DFT results

Task: estimate the MACE-MPA-0 (machine-learned potential) result for Be3CdO4 (Pm, no. 6).
Answer: E_f -2.25 eV/atom

Q: What does PBEsol give for Al3As2Sb (P3m1, no. 156) (under biaxial strain of -4.5% in the (11-20) plane, other dimensions fixed)?
A: The ΔE vs. the undeformed cell is 54.19 meV per atom and the mean in-plane normal stress in the tension-positive convention is -8.327 GPa.

Task: estimate the PBE result for Au2In3Sb (R3m, no. 160) (under biaxial strain of +2% in the (0001) plane, other dimensions fixed).
Answer: calculated bandgap energy 0.00 eV

Task: estimate the PET-OMAD-S (machine-learned potential) result for In3GaSbAs3 (Pm).
Answer: elastic-constant Debye temperature T_D 223.7 K

Task: estimate the PBEsol result for AlFeLa2O6 (R-3, no. 148) (under biaxial strain of -1.5% in the (0001) plane).
Answer: lattice strain perpendicular to the (0001) planes 1.139 %

Task: estimate the revPBE result for GeSc2Se2Te2 (I-4m2).
Answer: cell volume per atom 27.7 Å³ per atom

Task: estimate the PET-MAD-S 1.6 (machine-learned potential) result for CsCl-type AlRu.
Answer: bulk modulus K 200 GPa
Measurements on it find a bulk modulus of 208 GPa (polycrystal, experimental column of Table 8).

Task: estimate the r²SCAN result for fresnoite K2O8V3.
Answer: highest spin moment of any atom 0.950 Bohr magnetons
When it is measured, the ordered moment is 0.72 μB (single crystal, for V, 1.6 K, single-crystal neutron diffraction).

Task: estimate the LDA result for Nb6CN2 (P-31c) (remark: doubtful: it includes the strain energy of another functional's geometry).
Answer: E_f -1.11 eV/atom

Task: estimate the PBEsol result for rutile TiO2 (P42/mnm).
Answer: calculated bandgap energy 1.86 eV
Experimentally, it has a band gap of 2.9 eV (rutile, indirect).

Q: What does PBE0 give for SSeW (P-3m1, no. 164) (uniaxial strain ∥ [1-100]: -1.2%)?
A: The calculated bandgap energy is 1.93 eV.
When SSeW (P3m1) is measured, the optical gap is 1.9 eV (film, 1 layer, 0 K, photoluminescence).

Task: estimate the PBEsol result for AgMg2Sn2 (I4_1/amd, no. 141).
Answer: cell volume per atom 23.1 Å³ per atom

Q: What does PBEsol give for AuNi2Ti (Fm-3m, no. 225)?
A: The E_f is -0.34 eV/atom.

Task: estimate the PET-OMat-S (machine-learned potential) result for C3Si2Sn3 (P3m1, no. 156) (remark: without LO-TO splitting).
Answer: maximum zone-center phonon frequency (no LO-TO splitting) 972 cm⁻¹

Q: What does revPBE+U give for CdCoF4 (Cmmm, no. 65) (ferromagnetic)?
A: The magnetic moment is 0.50 μB per atom.

Q: What does PET-MAD-S 1.6 (machine-learned potential) give for AlGa2In3Sb6 (P3m1, no. 156) (remark: without LO-TO splitting)?
A: The maximum zone-center phonon frequency (no LO-TO splitting) is 316 cm⁻¹.